{"formula": "tetragonal BaTiO3", "xc": "RPBE", "computed band gap [eV]": 1.75, "measured": "band gap = 3.2 eV"}
{"formula": "SnGe2Se3", "sg": "I4/mmm, no. 139", "xc": "SevenNet-l3i5 (machine-learned potential)", "energy of formation [eV per atom]": -0.27}
{"formula": "Sr2F3Cl", "sg": "R3m, no. 160", "xc": "r2SCAN meta-GGA", "remark": "doubtful", "hole mass (harmonic mean over directions) [m_e]": 2.770}
{"formula": "PbB2GeO6", "sg": "R-3", "case": "+3% biaxial strain in the (0001) plane", "xc": "HSE06@PBE", "computed smallest direct gap [eV]": 5.378}
{"formula": "TiMoS2Te2", "sg": "P-6m2, no. 187", "case": "(0001)-plane biaxial strain: +0.75%", "xc": "DFT-LDA", "net moment [μB per atom]": 0.00}
{"formula": "CdZn2", "sg": "P6/mmm", "xc": "revPBE", "lowest optical phonon at the zone centre (negative if imaginary) [cm⁻¹]": 81.51}
{"formula": "WTe2", "case": "isolated sheet", "xc": "DFT (PBE)", "electron affinity [eV]": 3.62}
{"formula": "HfSn3O8", "sg": "Pmmm, no. 47", "xc": "DFT (PBEsol)", "mean electron mass [electron masses]": 0.19}
{"formula": "Cu3In2AlO6", "sg": "C2/m", "xc": "DFT (PBE)", "remark": "doubtful: it includes the strain energy of another functional's geometry", "energy of formation [eV per atom]": -1.39}
{"formula": "ordered In0.25Ga0.75Se0.5S0.5", "sg": "P3m1, no. 156", "case": "(0001)-plane biaxial strain: +3%", "xc": "DFT-LDA", "remark": "doubtful: the gap is so narrow that the bands may be inverted", "mean electron mass [electron masses]": 0.07}
{"formula": "MgZnSiO4", "sg": "C2/m, no. 12", "case": "-1% [010] uniaxial strain", "xc": "HSE06@PBE", "computed smallest direct gap [eV]": 5.343}
{"formula": "ordered Hg0.5Zn0.5Se", "sg": "P3m1, no. 156", "case": "(0001)-plane biaxial strain: +1.6%", "xc": "SevenNet-0 (machine-learned potential)", "volume [Å³ per atom]": 27.6}
{"formula": "Hf3Zr2C4N", "sg": "Cm, no. 8", "case": "(100)-plane biaxial strain: -3%", "xc": "LAK", "density of states within about 0.2 eV of the Fermi level [states/eV per atom]": 0.137}
{"formula": "Al2NP", "sg": "P3m1, no. 156", "xc": "DFT-LDA", "remark": "without LO-TO splitting", "top optical phonon [cm⁻¹]": 660}
{"formula": "SmV2Ga2Al8", "sg": "Cmcm, no. 63", "xc": "DFT (PBE)", "lattice constant a [Å]": 9.083, "lattice constant b [Å]": 10.60, "lattice constant c [Å]": 9.341}
{"formula": "AsPS3", "sg": "C2/m", "xc": "PBE+D3(BJ)", "mean electron mass [electron masses]": 0.19}
{"formula": "ordered Ge0.375Si0.625", "sg": "Amm2, no. 38", "case": "(001)-plane biaxial strain: +3%", "xc": "CHGNet 0.3.0 (machine-learned potential)", "energy relative to the unstrained cell [meV/atom]": 5.514, "mean in-plane stress, positive in tension [GPa]": 1.456}
{"formula": "cubic AgTaO3", "case": "(001)-plane biaxial strain: -3%", "xc": "CHGNet 0.3.0 (machine-learned potential)", "lowest optical phonon at the zone centre (negative if imaginary) [cm⁻¹]": -223.8}
{"formula": "Ti2Ru2CN", "sg": "I-4m2, no. 119", "xc": "DFT (PBEsol)", "computed band gap [eV]": 0.00}
{"formula": "AgHF2", "sg": "R-3m", "case": "on the lattice of NaHF2", "xc": "GW (G₀W₀@PBE)", "computed band gap [eV]": 4.10}
{"formula": "MnFe5", "sg": "P-3m1, no. 164", "case": "(0001)-plane biaxial strain: -0.75%", "xc": "DFT (PBEsol)", "lattice constant a [Å]": 3.904, "lattice constant c [Å]": 4.841, "density [g/cm³]": 8.684, "mean distance to the nearest neighbour [Å]": 2.393, "shortest distance from Mn to its first shell of neighbours [Å]": 2.393, "longest distance from Mn to its first shell of neighbours [Å]": 2.421}
{"formula": "SrFe2ZrO6", "sg": "P4/mmm", "xc": "DFT-LDA", "volume [Å³ per atom]": 9.9}
{"formula": "ordered Si0.5Sn0.5", "sg": "Pmma, no. 51", "xc": "HSE06 hybrid DFT", "computed smallest direct gap [eV]": 0.202}
{"formula": "ZnSiO3", "sg": "C2/m", "case": "+1% uniaxial strain along [010]", "xc": "DFT (PBE)", "energy relative to the unstrained cell [meV/atom]": 0.829, "uniaxial stress, positive in tension [GPa]": 2.691}